First-principles data

| Compound | Symmetry | Functional | Bulk modulus B_0 [GPa] | measured |
|---|---|---|---|---|
| TaN | P-62m | r2SCAN | 324 | bulk modulus 288 GPa (powder, synchrotron X-ray diffraction in a diamond anvil cell) |